[MACE-MPA-0 (machine-learned potential)] nickel orthosilicate (Fd-3m, no. 227), at a pressure of 20 GPa: cell volume per atom = 9 Å^3/atom; vs observed: Ni2SiO4 (Fd-3m) at ambient pressure: volume 9.30 Å³/atom (293 K, diffraction)
[HSE06] ordered Mg2Sn0.5Si0.5O4 (P3m1, no. 156): calculated smallest valence-to-conduction band gap at the same k-point = 4.843 eV, median photon energy hν for optical transitions = 12.78 eV
[r2SCAN+D3(BJ)] C3H7AsO2 (P-1, no. 2): calculated smallest valence-to-conduction band gap at the same k-point = 4.617 eV
[PBEsol] Co2Pt7 (P-31m, no. 162): cell volume per atom = 14 Å^3/atom